Simulation summary

Compound; Symmetry; System; Method; Result; measured
CSi7; P-43m; -; GFN1-xTB (tight binding); average volume per atom 18.9 Å³/atom; -
Mg2CdO3 (magnesium cadmium oxide); C2/m; -; PET-OMAD-S (machine-learned potential); average volume per atom 10.7 Å³/atom; -
brunogeierite (GeFe2O4); -; +0.8% strain applied along the [111] axis; PBE; magnetic moment per atom 1.14 Bohr magnetons per atom; -
AlGaO3 (aluminum gallium oxide); R-3; -; LDA; theoretical E_g (direct) 3.759 eV; AlGaO3 (alloy, R-3c): band gap 6.45 eV (film, XPS energy-loss onset)